{"compound": "TlPbI3", "space_group": "Pm-3m", "system": "at 6 GPa", "method": "PET-MAD-S 1.6 (machine-learned potential)", "remark": "without LO-TO splitting", "top zone-centre optical mode [cm^-1]": 164}
{"compound": "L10 AuCu", "method": "GGA-PBE", "crystallographic density Dx [g/cm3]": 14.42, "mean nearest-neighbour (NN) spacing [angstrom]": 2.717, "a-axis lattice constant [angstrom]": 2.900, "lattice parameter c [angstrom]": 3.566, "shortest interatomic distance involving Au [angstrom]": 2.717, "experiment": "a = 2.8, c = 3.67 Å (diffraction); AuCu (tetra-auricupride, P4/mmm): density 15.03 g/cm³"}